DFT results

CdBi2Te2Se2 (C2); PET-OMat-S (machine-learned potential); volume 33 Å3/atom
MgZnS2 (I-42d); PET-OMat-S (machine-learned potential); volume 22 Å3/atom
YClIBr (C2); rVV10; volume 37 Å3/atom
hcp Cd (P63/mmc), at 6 GPa; HSE06 (remark: doubtful: the k-mesh, or the interpolation on it, may be too coarse); volume 20 Å3/atom [observed: Cd (P63/mmc) at ambient pressure: volume 21.59 Å³/atom (diffraction)]
Cu2Ga2Se3S (C2); r2SCAN; volume 21 Å3/atom
PtSnSeS2 (C2/m), -1.5% biaxial strain in the (010) plane; rVV10; volume 25 Å3/atom
Pd5Zn (Cmmm); LDA; volume 14 Å3/atom
ZrAgGa (I4mm); PBEsol; volume 18 Å3/atom
Au (gold) (R-3m); r2SCAN; volume 18 Å3/atom [observed: Au (Fm-3m): volume 16.88 Å³/atom (293 K, diffraction)]
CaHg3F8 (Pm-3m); mBEEF; volume 15 Å3/atom
GaAlP2 (P-4m2), -0.8% biaxial strain in the (110) plane; r2SCAN; volume 20 Å3/atom
Mg3CdO4 (Imm2); PBEsol; volume 12 Å3/atom
TbRu2B2 (I4/mmm); MACE-MPA-0 (machine-learned potential); volume 15 Å3/atom
Ta3Ti2N5 (P-6m2); PBEsol; volume 10 Å3/atom
Pb3SnTe4 (R-3m); r2SCAN; volume 34 Å3/atom
Mg2YRu2 (I4/mmm); r2SCAN; volume 20 Å3/atom